CrRhF6 (P-31c), on the lattice of CuRhF6 | PBEsol | magnetization M: 0.38 μ_B/atom
InPS$_{2}$Se$_{2}$ (P1) | rev-vdW-DF2 | isotropic shear modulus μ (Hill approximation): 12.50 GPa | E$_{Hill}$: 31.95 GPa | Voigt-Reuss-Hill Poisson ratio ν$_{VRH}$: 0.278 | aggregate compressional wave velocity V$_{P}$: 3.239 km/s | speed of sound (shear waves, polycrystal): 1.797 km/s
molybdenum disulfide (P$\bar{6}$m2), under an applied pressure of 2 GPa | rev-vdW-DF2 | computed smallest valence-to-conduction band gap at the same k-point: 1.724 eV
FeNi2Ag (P4/mmm) | SevenNet-0 (machine-learned potential) (remark: doubtful: it relaxed to a cell whose proportions differ from the given one's by over 8%) | E$_{f}$: 0.09 eV per atom
ScCu$_{5}$ (F$\bar{4}$3m) | LDA+SOC | N(E) within ~0.2 eV of E$_{F}$: 0.575 states/eV per atom
C$_{10}$H$_{20}$N$_{6}$NiO$_{8}$S$_{2}$ (P$\bar{1}$), under an applied pressure of 1 GPa | rVV10 (remark: without LO-TO splitting) | highest Γ-point phonon frequency: 3218 cm^-1
MgCu$_{5}$Sn (P4/mmm), in the unit cell of MgPt$_{5}$Sn | r²SCAN | spectral reflectance at 589 nm: 79.88 % | real part of the complex refractive index at 589 nm: 1.110 | extinction coefficient at 589 nm: 4.198 | real part of the complex refractive index at 193 nm: 0.665 | extinction coefficient at 193 nm: 1.615
Pb$_{4}$Zn$_{3}$Se$_{7}$ (R3m), under an applied pressure of 1 GPa | PBEsol | mean atomic volume: 23.4 Å3/atom
Zn$_{5}$CdB$_{2}$P$_{2}$O$_{14}$ (P1) | r²SCAN | longest O–X distance (X = first-shell neighbor): 1.556 Å
Ti$_{4}$Ru$_{3}$ (R$\bar{3}$) | PET-OMat-S (machine-learned potential) | mean atomic volume: 14.9 Å3/atom
AgCu (P2$_{1}$/m), uniaxially strained by +0.75% along [001] | MACE-MPA-0 (machine-learned potential) | mean atomic volume: 15.2 Å3/atom
MgZn$_{3}$Se$_{3}$Te (R3m) | PBEsol | mean atomic volume: 24.8 Å3/atom
Si$_{2}$C$_{3}$ (C2/m), uniaxially strained by +2% along [100] | Tersoff (force field) (remark: doubtful: it relaxed to a cell whose proportions differ from the given one's by over 8%) | mean atomic volume: 9.7 Å3/atom
Nb (Im-3m), -0.8% biaxial strain in the (110) plane | GFN1-xTB (tight binding) | mean atomic volume: 19.0 Å3/atom; vs measured: unstrained Nb (Im-3m): volume = 18.07 Å³/atom (diffraction)
La$_{2}$ScInO$_{6}$ (P2$_{1}$/c), under an applied pressure of 6 GPa | HSE06 | electron effective mass m*: 0.57 mₑ
YIn$_{3}$N$_{4}$ (Pm$\bar{3}$m), in the unit cell of ScIn$_{3}$N$_{4}$ | r²SCAN | mean NN distance: 2.315 Å | average distance from the Y site to its 6 nearest neighbors: 2.315 Å